Calculated properties

Calculations on In3GaSe2S2 in #160 with DFT (LDA) (remark: without LO-TO splitting) yield a top zone-centre optical mode of 295 cm-1.
With rVV10, we obtain for NiSe2 in #164 (ε_biax = +2.4% in the (0001) plane, all other strains zero) (remark: without LO-TO splitting) a top zone-centre optical mode of 233 cm-1.
With DFT-r2SCAN, we obtain for K2CaCd2Te4 in #12 (remark: without LO-TO splitting) a top zone-centre optical mode of 197 cm-1.
With HSE06+D3, we obtain for SO2 in #41 (at 1 gigapascals) (remark: without LO-TO splitting) a top zone-centre optical mode of 1348 cm-1. Experimentally, SO2 (Aea2) at ambient pressure has a highest zone-centre phonon of 1322 cm⁻¹ (infrared absorption).
With DFT-HSE06, we obtain for SbGa3N2As2 in P3m1 (remark: without LO-TO splitting) a top zone-centre optical mode of 681 cm-1.
With DFT-PBEsol, we obtain for Sr2CuZnO4 in #123 (+2% (001) biaxial strain) (remark: without LO-TO splitting) a top zone-centre optical mode of 748 cm-1.
Calculations on TiCoSi in P4/nmm with DFT (LDA) (remark: without LO-TO splitting) yield a top zone-centre optical mode of 437 cm-1.
Calculations on KIrS2 in #164 with PET-MAD-S 1.6 (machine-learned potential) (remark: without LO-TO splitting) yield a top zone-centre optical mode of 319 cm-1.
With PET-MAD-S 1.6 (machine-learned potential), we obtain for Al3Zn2Sn in #123 (remark: without LO-TO splitting) a top zone-centre optical mode of 232 cm-1.
With EAM (force field), we obtain for PtAg2Cu3 in #10 (remark: without LO-TO splitting) a top zone-centre optical mode of 238 cm-1.
Calculations on TaNi2 in #71 with PET-OMAD-S (machine-learned potential) (remark: without LO-TO splitting) yield a top zone-centre optical mode of 248 cm-1.
With rVV10, we obtain for ZrTiSnS6 in #156 (uniaxial ε_[11-20] = +2%, ε⊥ = 0) (remark: without LO-TO splitting) a top zone-centre optical mode of 341 cm-1.
Calculations on AsPO2F6 in #2 (at 2 gigapascals) with rVV10 (remark: without LO-TO splitting) yield a top zone-centre optical mode of 1126 cm-1.
Calculations on RbPBr6 in #12 with DFT-HSE06 (remark: without LO-TO splitting) yield a top zone-centre optical mode of 377 cm-1.
With DFT-PBEsol, we obtain for Sr3SbBr3 in #221 (remark: without LO-TO splitting) a top zone-centre optical mode of 163 cm-1.
With DFT-r2SCAN, we obtain for Ca2Mg3Pd2 in #12 (+2% (001) biaxial strain) (remark: without LO-TO splitting) a top zone-centre optical mode of 279 cm-1.
Calculations on MoCo in #51 with DFT-PBEsol (remark: without LO-TO splitting) yield a top zone-centre optical mode of 264 cm-1.
Calculations on TlAlPAs in #9 with DFT-r2SCAN (remark: without LO-TO splitting) yield a top zone-centre optical mode of 433 cm-1.
Calculations on Ga2AlB2Sb5 in Cm with DFT-r2SCAN (remark: without LO-TO splitting) yield a top zone-centre optical mode of 532 cm-1.
Calculations on CsCuSe in #63 (under uniaxial strain of +1.2% in the [100] direction) with PBE0+SOC (remark: without LO-TO splitting) yield a top zone-centre optical mode of 327 cm-1.
With DFT (LDA), we obtain for B2 PdAl in #221 (remark: without LO-TO splitting) a top zone-centre optical mode of 242 cm-1.
With PET-OMat-S (machine-learned potential), we obtain for Mo2Ru4AgAl in #166 (remark: without LO-TO splitting) a top zone-centre optical mode of 352 cm-1.
Calculations on Tl3ClBr2 in #164 with DFT-HSE06 (remark: without LO-TO splitting) yield a top zone-centre optical mode of 128 cm-1.
With DFT-r2SCAN, we obtain for RbNaZrF6 in #149 (remark: without LO-TO splitting) a top zone-centre optical mode of 569 cm-1.